Q: What does PBEsol give for Ni₆CSi₂ (space group P6̄2m)?
A: The near-Fermi-level density of states (DOS, window half-width ≈ 0.2 eV) is 0.288 states/eV per atom.

Task: estimate the PBEsol result for W6Mo (space group Fmmm) (-0.75% uniaxial strain along [010]).
Answer: near-Fermi-level density of states (DOS, window half-width ≈ 0.2 eV) 0.463 states/eV per atom, ΔE vs. the undeformed cell 1.399 meV per atom and uniaxial normal stress (compression negative) -3.250 GPa

Task: estimate the PBEsol result for a two-dimensional structure of VMoS₃Te (both in-plane lattice constants changed by +2.4%).
Answer: near-Fermi-level density of states (DOS, window half-width ≈ 0.2 eV) 0.557 states/eV per atom, maximum spin magnetic moment on a single atom 0.000 μB, ΔE vs. the undeformed cell 12.01 meV per atom and mean in-plane 2D stress (positive = tensile) 2.746 N/m

Task: estimate the optB88-vdW result for rock-salt HfC (space group Fm3̄m).
Answer: near-Fermi-level density of states (DOS, window half-width ≈ 0.2 eV) 0.140 states/eV per atom, modulus of rigidity (Hill average) 185.8 GPa, isotropic Young's modulus in the Voigt–Reuss–Hill (VRH) scheme 444.4 GPa, single-crystal elastic constant C11 521.1 GPa, single-crystal elastic constant C12 104.7 GPa and single-crystal elastic constant C44 172.2 GPa
Experimentally, it has a shear modulus of 179 GPa (rock salt), a Young's modulus of 464 GPa, a C11 of 500 GPa, a C12 of 114 GPa (B1 NaCl, 298 K) and a C44 of 180 GPa (B1 NaCl, 298 K).

Q: What does PBEsol give for WHfS₄ (space group Cmmm) (at 1 gigapascals)?
A: The near-Fermi-level density of states (DOS, window half-width ≈ 0.2 eV) is 0.700 states/eV per atom.

Q: What does vdW-DF-cx give for MnCoIr (space group Imma) (remark: not the ground state)?
A: The near-Fermi-level density of states (DOS, window half-width ≈ 0.2 eV) is 1.268 states/eV per atom, the spin polarization ratio near the Fermi energy is -11.60 % and the maximum spin magnetic moment on a single atom is 3.601 μB.

Q: What does r2SCAN give for BaSi2 (space group R-3m)?
A: The near-Fermi-level density of states (DOS, window half-width ≈ 0.2 eV) is 0.294 states/eV per atom.

Task: estimate the LDA result for HgCdAsF (space group P6̄m2).
Answer: near-Fermi-level density of states (DOS, window half-width ≈ 0.2 eV) 0.166 states/eV per atom and mean magnitude of the group velocity on the Fermi surface 6.231 10⁵ m/s

Task: estimate the WC result for Mn2P (space group P-62m) (spins ferromagnetic).
Answer: near-Fermi-level density of states (DOS, window half-width ≈ 0.2 eV) 0.903 states/eV per atom, spin polarization ratio near the Fermi energy 48.12 % and maximum spin magnetic moment on a single atom 2.548 μB
In the lab, Mn2P (hexagonal, P-62m) shows an ordered moment of 1.68 μB (for Mn, 4.2 K, Mn II site).

Task: estimate the PBE result for CsCl-type RuV (+1% biaxial strain parallel to (001)).
Answer: near-Fermi-level density of states (DOS, window half-width ≈ 0.2 eV) 1.666 states/eV per atom, mean magnitude of the group velocity on the Fermi surface 2.897 10⁵ m/s, ΔE vs. the undeformed cell 2.472 meV per atom and average in-plane stress (tensile positive) 2.517 GPa

Q: What does PBEsol give for beta-brass (CuZn) (space group Pm3̄m)?
A: The near-Fermi-level density of states (DOS, window half-width ≈ 0.2 eV) is 0.244 states/eV per atom and the mean magnitude of the group velocity on the Fermi surface is 12.87 10⁵ m/s.

Task: estimate the WC result for ordered NiSi₀.₅Ge₀.₅ (space group Pmc2₁).
Answer: near-Fermi-level density of states (DOS, window half-width ≈ 0.2 eV) 0.275 states/eV per atom

Q: What does rSCAN give for AlCoRhTi (space group P4mm)?
A: The near-Fermi-level density of states (DOS, window half-width ≈ 0.2 eV) is 0.616 states/eV per atom and the mean magnitude of the group velocity on the Fermi surface is 2.782 10⁵ m/s.

Q: What does PBE give for AlAg (space group P6̄m2)?
A: The near-Fermi-level density of states (DOS, window half-width ≈ 0.2 eV) is 0.239 states/eV per atom and the mean magnitude of the group velocity on the Fermi surface is 10.02 10⁵ m/s.

Task: estimate the PBE result for AlCuMn₂ (space group Pmmm).
Answer: near-Fermi-level density of states (DOS, window half-width ≈ 0.2 eV) 0.791 states/eV per atom, mean magnitude of the group velocity on the Fermi surface 3.197 10⁵ m/s, spin polarization ratio near the Fermi energy -34.81 % and maximum spin magnetic moment on a single atom 2.649 μB

Q: What does PBEsol give for GaAg₂Ba (space group R3̄m) (+0.5% biaxial strain parallel to (0001))?
A: The near-Fermi-level density of states (DOS, window half-width ≈ 0.2 eV) is 0.558 states/eV per atom, the ΔE vs. the undeformed cell is 0.453 meV per atom and the average in-plane stress (tensile positive) is 0.589 GPa.

Q: What does PBE give for AuPd (space group R3̄m) (-0.5% biaxial strain parallel to (0001))?
A: The near-Fermi-level density of states (DOS, window half-width ≈ 0.2 eV) is 0.623 states/eV per atom and the mean magnitude of the group velocity on the Fermi surface is 5.345 10⁵ m/s.

Q: What does PBEsol give for ordered Ge₂AsBr₀.₅I₀.₅ (space group Cm) (remark: doubtful)?
A: The near-Fermi-level density of states (DOS, window half-width ≈ 0.2 eV) is 0.053 states/eV per atom.

Task: estimate the PBEsol result for PbSbO₃ (space group Pm3̄m).
Answer: near-Fermi-level density of states (DOS, window half-width ≈ 0.2 eV) 0.155 states/eV per atom

Q: What does PBE give for ordered TiS₁.₅Se₀.₅ (space group P3m1)?
A: The near-Fermi-level density of states (DOS, window half-width ≈ 0.2 eV) is 0.225 states/eV per atom.

Q: What does r2SCAN give for Cu₄Hf₃Ge₂ (space group P6̄2m) (under uniaxial strain of +3.6% in the [112̄0] direction)?
A: The near-Fermi-level density of states (DOS, window half-width ≈ 0.2 eV) is 0.351 states/eV per atom, the ΔE vs. the undeformed cell is 9.709 meV per atom and the uniaxial normal stress (compression negative) is 5.429 GPa.

Task: estimate the PBEsol result for SnAgF₆ (space group P1̄) (-1.5% biaxial strain parallel to (001)).
Answer: near-Fermi-level density of states (DOS, window half-width ≈ 0.2 eV) 0.716 states/eV per atom, ΔE vs. the undeformed cell 0.760 meV per atom and average in-plane stress (tensile positive) -0.681 GPa

Task: estimate the r2SCAN result for Sr2Ti2P2OF2 (space group I4/mmm).
Answer: near-Fermi-level density of states (DOS, window half-width ≈ 0.2 eV) 0.377 states/eV per atom

Q: What does revPBE give for TaNb2 (space group Fmmm) (-0.8% biaxial strain in the (001) plane)?
A: The near-Fermi-level density of states (DOS, window half-width ≈ 0.2 eV) is 1.451 states/eV per atom and the mean magnitude of the group velocity on the Fermi surface is 4.622 10⁵ m/s.